1. γ-indium(III) selenide: r2SCAN+rVV10 volume 28.9 Å³ per atom [measured: volume 28.22 Å³/atom (diffraction)]
2. RuSe36W17 [Amm2]: HSE06+D3 volume 18.9 Å³ per atom
3. GaPt5Zr [P4/mmm]: DFT (r2SCAN) volume 16.4 Å³ per atom
4. Mg3Sc2Tl3 [P4/mmm]: DFT (r2SCAN) volume 22.9 Å³ per atom
5. MgZn15Be16Se32 [I-4]: B3LYP volume 20.7 Å³ per atom
6. Zn8RuTa7O28 [P1]: DFT (r2SCAN) volume 12.4 Å³ per atom
7. Heusler ScPd2Al [Fm-3m]: DFT (LDA) volume 15.2 Å³ per atom
8. B6CaHfO19Sr6 [P1], no spin: DFT (r2SCAN) volume 12.7 Å³ per atom
9. CsFeO2 [Fd-3m]: r2SCAN+U volume 19.4 Å³ per atom
10. TlPd2Se3 [P-3m1]: r2SCAN+rVV10 volume 22.5 Å³ per atom
11. Ba2O6SeSr [Fm-3m]: DFT (r2SCAN) volume 14.7 Å³ per atom
12. CsIr2O6 [Fd-3m]: DFT (PBEsol) volume 14.3 Å³ per atom
13. Hg2MgTe3 [Cc]: hybrid DFT (HSE06) volume 34.8 Å³ per atom
14. KAg2SbS4 [I-42m]: DFT (r2SCAN) volume 25.4 Å³ per atom [measured: volume 25.01 Å³/atom (diffraction)]
15. ScZrN2 [R-3m]: DFT (r2SCAN) volume 11.7 Å³ per atom
16. As3Ge2Pb [C2/m]: optB86b-vdW volume 25.1 Å³ per atom
17. Ir2O7Sr3 [P2/c]: DFT (r2SCAN) volume 13.2 Å³ per atom
18. AgCdGaTe3 [Cm]: DFT (r2SCAN) volume 32.3 Å³ per atom
19. rock-salt calcium sulfide: r2SCAN+rVV10 volume 22.8 Å³ per atom [measured: volume 23.03 Å³/atom (diffraction)]
20. K16Na16O48PbTe15 [P3], no spin: DFT (r2SCAN) volume 17.8 Å³ per atom
21. NaGaO2 [R-3m]: hybrid DFT (HSE06) volume 10.2 Å³ per atom [measured: NaGaO2 (Pna21): volume 13.12 Å³/atom (diffraction)]
22. Al3Nb2 [Fdd2]: DFT (r2SCAN) volume 16.3 Å³ per atom
23. Au11Cu54 [P-6]: DFT (r2SCAN) volume 12.6 Å³ per atom
24. gamma-brass Au5Zn8: DFT (r2SCAN) volume 15.5 Å³ per atom [measured: volume 15.32 Å³/atom (diffraction)]